Simulation summary

WAl2NbCo8 in P3m1, #156 / DFT-r2SCAN (remark: doubtful: it includes the strain energy of another functional's geometry) / ΔH_f: -0.06 eV per atom
ZnBi2SnO6 in R3, #146, ε = +1.5% along [11-20], all other strain components zero / DFT (LDA) / calculated band gap E_g: 2.94 eV
ZrCu2Ag in Fm-3m, #225 / SCAN / ΔH_f: -0.12 eV per atom
CdZn3S2Se2 in R3m, #160, +2.4% biaxial strain in (11-20), no Poisson relaxation / Stillinger-Weber (force field) / strain energy: 13.00 meV per atom / average in-plane stress (σ_xx + σ_yy)/2 (tensile > 0): 3.670 GPa
In2Al2N3Sb in P3m1, -2% biaxial strain in the (0001) plane / r2SCAN+D3(BJ) / strain perpendicular to the (0001) plane: 0.576 %
HfCl4 in P2/c, -3% uniaxial strain along [001] / HSE06@PBE / calculated smallest valence-to-conduction band gap at the same k-point: 5.553 eV
SrTiNi2Zn in Amm2, #38, (001) plane strained biaxially by +1% / DFT-PBEsol / calculated band gap E_g: 0.00 eV
3C-silicon carbide, uniaxial strain ∥ [001]: +2.4% / DFT (LDA) (remark: without LO-TO splitting) / ω_max(Γ): 791 cm-1 [experiment: unstrained SiC (3C (zinc blende), F-43m): highest zone-centre phonon = 797.5 cm⁻¹ (292 K, FTIR reflectance)]
MnFeCo3Ni3 in R-3m, #166 / MACE-MPA-0 (machine-learned potential) / K_0: 186 GPa
high quartz (silica), (0001) plane strained biaxially by +1.2% / PET-OMAD-S (machine-learned potential) / volume: 14.0 Å³/atom [experiment: unstrained SiO2 (P6222): volume = 13.23 Å³/atom (diffraction)]
Cu in Fm-3m, +1% biaxial strain in the (001) plane / DFT-PBEsol (remark: doubtful) / strain perpendicular to the (001) plane: -1.151 %
Mn6GaSn in P-6m2, #187, uniaxial strain ∥ [0001]: +0.8% / MACE-MPA-0 (machine-learned potential) / volume: 13.4 Å³/atom
LaRh2As2 in P4/nmm, #129, (001) plane strained biaxially by -1.5% / PW91 / density of states N(E) averaged over approximately E_F ± 0.2 eV: 0.619 states/eV per atom
L12-ordered PtFe3 / PW91 (remark: doubtful) / average electron speed at the Fermi level: 3.082 10⁵ m/s
CoFe3 in P4/mmm, +1.5% biaxial strain in the (001) plane / MACE-MPA-0 (machine-learned potential) / volume: 11.9 Å³/atom
InBNP in P-6m2 / PET-OMAD-S+D3(BJ) (machine-learned potential) / lowest ω_opt(Γ) (< 0 if imaginary): -89.03 cm-1